| compound | symmetry | experimental value | theory | remark | ΔH<sub>f</sub> [eV per atom] |
|---|---|---|---|---|---|
| C15 Ru<sub>2</sub>Th | - | formation enthalpy -86.5 kJ/mol (give or take 0.017, by direct synthesis calorimetry) | PET-OMat-S (machine-learned potential) | - | -0.28 |
| HfO<sub>8</sub>Ti<sub>2</sub>V | No. 47 | - | revTPSS | doubtful: it includes the strain energy of another functional's geometry | -2.90 |
| Ge3Si5 | P3m1 | - | PBEsol | - | 0.03 |
| CoGePd<sub>5</sub>Si<sub>2</sub> | No. 38 | - | BLYP | - | -0.39 |